DFT results

r2SCAN predicts that rhombohedral ZnGeN₂ (space group R3̄m) (remark: doubtful: it includes the strain energy of another functional's geometry) has a ΔH_f of 0.10 eV per atom.

PBE predicts that B1 SrSe has a mean atomic volume of 31.2 Å³ per atom. Experiment gives it a volume of 30.23 Å³/atom (diffraction).

r2SCAN gives tetragonal SrPbSn₂O₆ (space group P4/mmm) a ΔH_f of -2.00 eV per atom.

PET-OMAD-S+D3(BJ) (machine-learned potential) predicts that 3R-WS2 (space group R3m) (-3.6% biaxial strain in the (0001) plane) has a mean atomic volume of 15.5 Å³ per atom. In experiments on unstrained WS2 (R3m), the volume is 17.74 Å³/atom (diffraction).

mBJ gives ZrO2 (space group P42/nmc) a m_e* of 0.98 m_e.

mBJ predicts that wurtzite-derived MgGeN₂ has a computed lowest direct bandgap of 4.071 eV. In the lab, MgGeN2 (Pna21) shows a band gap of 4.28 eV (film, optical transmittance).

PBE+D4 predicts that rhombohedral InAlO₃ (space group R3) (remark: doubtful: it includes the strain energy of another functional's geometry) has a ΔH_f of -2.32 eV per atom.

PBE gives trigonal MgZn₄CdO₆ (space group P3m1) (ε_biax = +1.6% in the (0001) plane) an a of 3.382 Å, a lattice parameter c of 15.99 Å, a calculated density of 5.179 g/cm^3, an average nearest-neighbor distance ⟨d_NN⟩ of 2.015 Å, a shortest Zn–neighbor distance in the first coordination shell of 1.988 Å and a first-shell Zn bond distance (max.) of 2.039 Å.

PBEsol gives orthorhombic TaNb₃N₄ (space group Pmm2) (ε_biax = +3% in the (001) plane) a mean atomic volume of 11.1 Å³ per atom.

GFN1-xTB (tight binding) predicts that orthorhombic SiGe (space group Imm2) (ε_biax = +2% in the (001) plane) has a lowest ω_opt(Γ) (< 0 if imaginary) of 58.02 cm^-1.

WC gives orthorhombic In₂AlP₂Sb (space group Imm2) a computed band gap E_g of 0.31 eV.

PBE gives Hg2Cd2O3Te (space group P4/mmm) (remark: doubtful) a N(E) within ~0.2 eV of E_F of 0.201 states/eV per atom.

PBE+U gives monoclinic HfZr₂TiO₈ (space group Pm) (under uniaxial strain of +3.6% in the [100] direction, other dimensions fixed) a computed band gap E_g of 3.52 eV.

PBE+D3(BJ) gives rhombohedral LiInPI (space group R3m) (under 1 GPa pressure) a m_e* of 0.38 m_e.

PET-OMat-S+D3(BJ) (machine-learned potential) predicts that monoclinic HfSnSe₄ (space group C2/m) has a mean atomic volume of 25.2 Å³ per atom.

PBEsol predicts that rhombohedral Li₂NbOsS₆ (space group R3̄) (under 2 GPa pressure) has a N(E) within ~0.2 eV of E_F of 0.700 states/eV per atom.

LDA gives rhombohedral GaS (space group R3̄m) (under uniaxial strain of -1% in the [11̄00] direction) a strain energy per atom of 0.684 meV atom⁻¹ and a uniaxial stress σ (positive in tension) of -1.054 GPa.

MACE-MPA-0 (machine-learned potential) predicts that KCo2Mg9 (space group P6/mmm) (remark: without LO-TO splitting) has a highest-frequency Γ mode without LO–TO splitting of 284 cm^-1.

SevenNet-l3i5 (machine-learned potential) predicts that trigonal Nb₂W₂S₃Se₅ (space group P3m1) (remark: doubtful: it includes the strain energy of another functional's geometry) has a ΔH_f of -0.74 eV per atom.

PBEsol gives hexagonal AlCu (space group P6̄m2) (under uniaxial strain of +1% in the [11̄00] direction) a mean atomic volume of 13.3 Å³ per atom. When unstrained AlCu (C2/m) is measured, the volume is 14.03 Å³/atom (diffraction).

PBEsol gives hexagonal VSiC₂ (space group P6₃mc) (under uniaxial strain of -0.75% in the [11̄00] direction) a N(E) within ~0.2 eV of E_F of 0.496 states/eV per atom, a strain energy per atom of 0.644 meV atom⁻¹ and a uniaxial stress σ (positive in tension) of -2.516 GPa.

PBE predicts that monoclinic Hf₃W₃C₅ (space group Cm) (remark: doubtful: it includes the strain energy of another functional's geometry) has a ΔH_f of -0.52 eV per atom.

PBEsol gives MgO (space group Pm-3n) (remark: doubtful: it includes the strain energy of another functional's geometry) an energy relative to the rock-salt phase of 195.7 meV atom⁻¹.

PBE gives monoclinic MnZnPI (space group Cm) (ε_biax = +0.75% in the (010) plane) a mean atomic volume of 26.8 Å³ per atom.